DFT results

Calculations on AlCd₃Pd₄ (#139) with MACE-MPA-0 (machine-learned potential) yield an elastic constant C44 of 60.53 GPa, a Poisson's ratio (Hill average) of 0.363, a longitudinal speed of sound in a polycrystal of 3.984 km/s, a transverse speed of sound in a polycrystal of 1.845 km/s and an elastic Debye temperature of 241.4 K.
Calculations on Hf4Ni3Au (Pm) with BEEF-vdW yield a density of states within about 0.2 eV of the Fermi level of 0.725 states/eV per atom.
With LDA, we obtain for In₄Cu₉ (#215) (under 7.5 GPa pressure) a density of states within about 0.4 eV of the Fermi level of 0.179 states/eV per atom.
With HSE06, we obtain for SnSiO₄ (#91) a computed band gap of 4.65 eV.
Calculations on CFN (#59) with rVV10 yield a mean electron effective mass of 0.73 m_e.
With PBEsol, we obtain for calcium iridate (#182) (under 2 GPa pressure) a computed band gap of 0.00 eV. When CaIrO3 (post-perovskite, Cmcm) at ambient pressure is measured, the band gap is 0.34 eV (resistivity).
With r2SCAN+rVV10, we obtain for high-temperature WLa₂O₆ ((001)-plane biaxial strain: -1.5%) (remark: doubtful) a hole mass (harmonic mean over directions) of 2.456 m_e.
Calculations on Sr2AsCl (R-3m) with LDA yield a lowest optical phonon at the zone centre (negative if imaginary) of 110.3 cm⁻¹.
Calculations on AlB₅N₆ (#156) ((101̄0) plane strained biaxially by -3.6%, remaining dimensions unchanged) with GW (G₀W₀@PBE) yield a computed band gap of 4.85 eV.
Calculations on La3ZnO (Pm-3m) with r²SCAN yield a formation energy of -1.37 eV/atom.
Calculations on SrNiGa3 (I4mm) with r²SCAN yield a density of states within about 0.2 eV of the Fermi level of 0.469 states/eV per atom.
Calculations on InCuPtHf (#131) with r²SCAN yield a volume of 17.2 Å³/atom.
With r²SCAN, we obtain for Al₆NiCu₃Co₂ (#6) (uniaxially strained by +4.5% along [001]) a density of states within about 0.4 eV of the Fermi level of 0.357 states/eV per atom, an energy relative to the unstrained cell of 16.66 meV/atom and a uniaxial stress, positive in tension of 9.831 GPa.
Calculations on Sn2Ge2Si3 (R3m) (-0.8% biaxial strain in the (0001) plane) with BEEF-vdW yield a volume of 25.5 Å³/atom.
Calculations on PtNiFe₆N₂ (#123) (ordered P4/mmm structure with 67% unlike-atom pairs) with BEEF-vdW yield a net magnetic moment of 1.63 μB/atom.
With r²SCAN, we obtain for CaGeTe₂ (#227) a formation energy of -0.89 eV/atom.
Calculations on Hg3Cd2Te5 (R-3m) with HSE06 yield a computed band gap of 0.00 eV.
With PET-MAD-S 1.6 (machine-learned potential), we obtain for La₂Ir₄GePb₃ (#115) (remark: without LO-TO splitting) a highest zone-center phonon frequency of 198 cm-1.
With PET-OMat-S (machine-learned potential), we obtain for CdGaFe₆ (#123) (same cell size and shape as Fe₆GaIn) a bulk modulus of 128 GPa.
With AM05, we obtain for Ni₆CrGe (#123) a density of states within about 0.2 eV of the Fermi level of 0.945 states/eV per atom, a spin polarisation near the Fermi level of 61.13 % and a largest spin moment on one atom of 1.601 μB.
With MACE-MPA-0 (machine-learned potential), we obtain for Mo3Co2Cu3 (R32) a formation energy of 0.30 eV/atom.
With rev-vdW-DF2, we obtain for BTe (#42) (shear strain of +1.12% between the [010] and [100] directions) (remark: doubtful) a mean electron effective mass of 0.30 m_e.
Calculations on HgZnPb₂Te₄ (#10) (under 6 GPa pressure) with r²SCAN yield a longest distance from Hg to its first shell of neighbours of 2.971 Å and a change in volume of -9.529 %.
With MACE-MPA-0+D3(BJ) (machine-learned potential), we obtain for Mo₂S₂SeTe (#156) a volume of 19.8 Å³/atom.